With DFT (r2SCAN), we obtain for Ta2Nb3P5 [C2/m] a volumetric mass density of 8.083 g/cm³, a ⟨dNN⟩ of 2.471 angstrom, an a of 12.05 angstrom, a b-axis lattice constant of 3.557 angstrom, a unit-cell parameter c of 8.743 angstrom and a β angle of the conventional unit cell of 119.3 deg. With MACE-MPA-0 (machine-learned potential), we obtain for Cu2Sc3GaO8 [R-3m] (-1.5% biaxial strain in the (11-20) plane) a volume of 11.6 Å^3/atom. With DFT (PBEsol), we obtain for zinc blende ZnO ([111] axis strained uniaxially by +1.6%) a theoretical Eg of 0.52 eV. As measured, unstrained ZnO (zinc blende, F-43m) has a band gap of 3.27 eV. With optB88-vdW, we obtain for VMo3S8 [Imm2] (remark: doubtful) an average DOS within approximately ±0.4 eV of the Fermi level of 0.255 states/eV per atom. With DFT (PBE), we obtain for TaBiBa₂O₆ [P4/mmm] (at 16 gigapascals) a volume strain εV of -10.26 %. With DFT (PBEsol), we obtain for AgMo [Cmmm] a lowest zone-center optical phonon frequency (negative if imaginary) of 82.68 cm^-1. With PET-OMAD-S (machine-learned potential), we obtain for LuTaO4 [P-4m2] (at 5 GPa) a volume of 10.6 Å^3/atom. As measured, LuTaO4 (P2/c) at ambient pressure has a volume of 11.92 Å³/atom (diffraction). With PET-OMat-S (machine-learned potential), we obtain for Zr4CN3 [Pm-3m] (at 7.5 GPa) a polycrystalline longitudinal sound velocity of 8.120 km s⁻¹, a polycrystalline transverse sound velocity of 4.679 km s⁻¹ and a ΘD (elastic) of 675.9 K. Calculations on chalcopyrite InCuS₂ with DFT (PBE) yield an a of 5.578 angstrom, a unit-cell parameter c of 11.24 angstrom, a volumetric mass density of 4.606 g/cm³, a ⟨dNN⟩ of 2.378 angstrom, a shortest In–X distance (X in the first shell) of 2.519 angstrom and a longest In–neighbour distance in the first coordination sphere of 2.519 angstrom. Experimentally, it has a = 5.528, c = 11.08 Å (chalcopyrite, 298 K) and a density of 4.71 g/cm³ (chalcopyrite). Calculations on Mn2SSe [P-6m2] (+1% uniaxial strain along [1-100]) with DFT (PBEsol) (remark: doubtful) yield an average DOS within approximately ±0.2 eV of the Fermi level of 0.198 states/eV per atom. Calculations on Mo₃WS₆Se₂ [Cm] (biaxial ε∥ = +1.5%, (100) plane) with r2SCAN+D3(BJ) yield an average electron effective mass of 0.64 m_0. Calculations on K6NbPSe8 [R3] with DFT (r2SCAN) yield a hole effective mass mh* harmonically averaged over directions of 1.327 m_0.